Computed values

- Co2CrBr6 (space group Pnnm): r2SCAN+U+rVV10 formation energy per atom -0.72 eV/atom
- Li7VF9 (space group Cm): r2SCAN+U mass density 2.92 g/cm³, E_compound − E_competing phases 49 meV atom⁻¹
- RbHg2F6 (space group P4/m): r2SCAN volume per atom 19.3 A^3/atom
- YRh2Al3 (space group P6/mmm): r2SCAN formation energy per atom -0.94 eV/atom
- K2FeSiO4 (space group I-4): r2SCAN+rVV10 volume per atom 14.7 A^3/atom
- Ti4H3 (space group P42/mmc): r2SCAN net magnetic moment μ 0.00 μ_B/atom
- K3CoF6 (space group I4/m): r2SCAN+U formation energy per atom -2.74 eV/atom
- LuAlSi (space group Cmcm): r2SCAN formation energy per atom -0.63 eV/atom
- HfV2 (space group P63/mmc): PBE mass density 9.53 g/cm³, E_compound − E_competing phases 13 meV atom⁻¹, cohesive energy (E_coh) 5.71 eV/atom, electronic DOS g(E_F) 1.87 per eV per atom [observed: HfV2 (Laves C15, Fd-3m): density = 9.3 g/cm³]
- Gd2Cu4GeSi3 (space group P4/mmm): r2SCAN+rVV10 mass density 7.59 g/cm³, E_compound − E_competing phases -1 meV atom⁻¹, cohesive energy (E_coh) 4.98 eV/atom, electronic DOS g(E_F) 0.23 per eV per atom
- CdCN2 (space group R-3m): r2SCAN mass density 4.79 g/cm³, E_compound − E_competing phases -13 meV atom⁻¹, cohesive energy (E_coh) 4.59 eV/atom
- TlAgI4 (space group C2): PBE volume per atom 66.3 A^3/atom
- CsH4BO4 (space group P4/n): PBE formation energy per atom -1.54 eV/atom
- TiBeGe (space group P4/nmm): r2SCAN bulk modulus B 136 GPa
- YPtIn (space group Pnma), no spin: r2SCAN formation energy per atom -1.10 eV/atom
- Ti2Nb3Re2Cu (space group P4/mmm): r2SCAN net magnetic moment μ 0.09 μ_B/atom
- HfMoO4(SeO3) (space group P1): an optimally tuned hybrid with spin-orbit coupling calculated bandgap energy 6.12 eV
- Sr2Co2O5 (space group Pnma): r2SCAN+U+rVV10 volume per atom 12.9 A^3/atom [observed: Sr2Co2O5 (Ima2): volume = 13.36 Å³/atom (diffraction)]
- NiCrO(PO4) (space group C2/c), transition: Curie: r2SCAN+U fit to orders, mean field mean-field T_C from exchange constants fitted to the energies of magnetic configurations 74 K
- GdZnAsO (space group P4/nmm): r2SCAN mass density 7.42 g/cm³, E_compound − E_competing phases -59 meV atom⁻¹, cohesive energy (E_coh) 4.80 eV/atom
- beta-TiBr3 (space group P63/mcm): r2SCAN+rVV10 formation energy per atom -1.44 eV/atom [observed: TiBr3 (phase not stated): formation enthalpy = -548.5 kJ/mol (298 K)]
- Li2NiPdF6 (space group I4/mmm): r2SCAN+U calculated smallest direct band-gap energy E_g,dir 2.06 eV
- FeTh4I4 (space group C2/m): r2SCAN+rVV10 formation energy per atom -0.65 eV/atom
- AgCl2 (space group P42/m): HSE06 formation energy per atom -0.35 eV/atom